DFT results

According to HSE06, Al$_2$GeSe [P$\bar{4}$m2] has a calculated VBM–CBM gap of 1.18 eV.

At the r2SCAN level, the (021) titanium(IV) oxide-II surface [Pbcn] shows a γ$_{surf}$ of 1.12 J m⁻². In the lab, TiO2 (rutile, P42/mnm) shows a mean surface energy of 2.2 J/m² (anhydrous surface).

At the r²SCAN+D4 level, NbP$_8$Si$_4$Ta [Pm] shows a largest atom-resolved magnetic moment of 0.34 μB, a saturation magnetic polarisation J$_s$ of 0.00 T, a magnitude of the spin polarization at the Fermi level of 0.00 % and an energy of the lowest non-ferromagnetic order relative to the ferromagnetic state of -22 meV per magnetic atom.

At the PBEsol level, HP3-silicon(IV) sulfide (temperature: 300) shows a maximum directional κ$_{lat}$ at T = 300 K from the phonon BTE with PBEsol force constants of 11.80 W m⁻¹ K⁻¹, an average lattice thermal conductivity of the isotopically pure crystal at 300 K (BTE, PBEsol) of 10.70 W m⁻¹ K⁻¹, a proportion of heat-carrying phonon scattering caused by 4-phonon interactions at 300 K (Peierls-Boltzmann equation, DFT-PBEsol) of 12.6 %, a MFP above which phonons contribute half of κ$_L$ at 300 K from the Boltzmann transport equation with PBEsol of 33.1 nm, an a-axis lattice thermal conductivity at 300 K (BTE, PBEsol) of 9.89 W m⁻¹ K⁻¹ and a lattice thermal conductivity along the b axis at 300 K from the Boltzmann transport equation with PBEsol of 9.89 W m⁻¹ K⁻¹.

According to HSE06, cristobalite-type boron arsenate has a V/N of 11.6 A^3/atom. Experimentally, BAsO4 (I-4) has a volume of 11.26 Å³/atom (diffraction).

At the HSE06, of the electrons alone, at long wavelengths level, B$_2$Cu$_2$KLaSe$_6$ [P$\bar{3}$] shows a birefringence of 0.616 and a refractive index (RI) of 2.165.

At the r2SCAN level, HLaS [P6$_3$/mmc] shows a theoretical density of 5.24 g/cm^3, an energy relative to competing phases of -99 meV atom⁻¹ and a cohesive energy (E$_{coh}$) of 4.92 eV atom⁻¹.

At the HSE06 level, Hf2Ta2O9 [C2/c] (temperature: 300, grain: 20) shows a c-axis κ$_l$ at T = 300 K obtained by solving the BTE at the HSE06 level of 8.93 W m⁻¹ K⁻¹.